With PET-OMat-S (machine-learned potential), we obtain for GaAlSb2 in P-4m2 (ε_[110] = +2%, uniaxial) an average volume per atom of 30.4 Å³/atom. Calculations on cubic K2SnBr6 in Fm-3m with PBEsol yield an electron effective mass of 0.28 m_e. Calculations on Hg2Zn2S3Se in P3m1 with PET-OMat-S (machine-learned potential) (remark: without LO-TO splitting) yield an ω_max(Γ) of 307 cm^-1. Calculations on Mo6PtAl in Pm-3 (under biaxial strain of +1.6% in the (110) plane) with EAM (force field) yield an E_strained − E_unstrained of 9.638 meV atom⁻¹ and a mean in-plane normal stress in the tension-positive convention of 5.896 GPa. Calculations on Ga5P2As2Sb in I-4m2 (under biaxial strain of +1.2% in the (001) plane) with PET-OMAD-S (machine-learned potential) yield an average volume per atom of 22.9 Å³/atom. With PBE0, we obtain for Sn3SeTe2 in P-3m1 (remark: doubtful: the run may have ended in a false, metastable or unconverged electronic or spin state) a theoretical band gap of 0.27 eV. Calculations on WSiC2 in P63mc with MACE-MPA-0 (machine-learned potential) yield a lowest zone-center optical phonon frequency (negative if imaginary) of 65.50 cm^-1. With PBE+D3(BJ), we obtain for W3MoSe4Te3S in Pm ([100]–[010] shear strain: +3.38%) a mean distance to the closest neighbouring atom of 2.540 angstrom, a minimum distance from Se to its nearest neighbors of 2.519 angstrom and a maximum distance from Se to its first-shell neighbors of 2.561 angstrom. Calculations on Li2SnN2 in P-3m1 with PBEsol yield a theoretical band gap of 2.05 eV. When unstrained La2O3 (P-3m1) is measured, the static permittivity is 30 (approximate value). Calculations on A-La2O3 (ε_[0001] = -1%, uniaxial) with PBE yield an ε_s of 29.5. Calculations on WMoS4 in P-6m2 (under 2 GPa) with PBE+D3(BJ) yield a lowest zone-center optical phonon frequency (negative if imaginary) of 39.38 cm^-1, an average ε_∞ of 12.69 and a long-wavelength index of refraction (isotropic average) of 3.562. With AM05, we obtain for SrCaTi2O6 in I-42m (under biaxial strain of -3.6% in the (001) plane) (remark: doubtful) an electron effective mass of 0.92 m_e. Calculations on Sn9Si3O16 in C222 (under biaxial strain of +3% in the (001) plane) with r2SCAN yield an average volume per atom of 15.1 Å³/atom. With HSE06, we obtain for Zn2SSe in P3m1 a theoretical min. direct gap of 2.737 eV. With PBEsol, we obtain for PbSnSeTe in P4/mmm ([110]–[001] shear strain: +2.4%) a mean distance to the closest neighbouring atom of 3.100 angstrom, a minimum distance from Sn to its nearest neighbors of 3.100 angstrom and a maximum distance from Sn to its first-shell neighbors of 3.116 angstrom. As measured, unstrained ZrSi (Pnma) has a volume of 17.41 Å³/atom (diffraction). With PET-OMat-S (machine-learned potential), we obtain for alpha-ZrSi in Pnma (+3% biaxial strain in the (001) plane) an average volume per atom of 18.5 Å³/atom.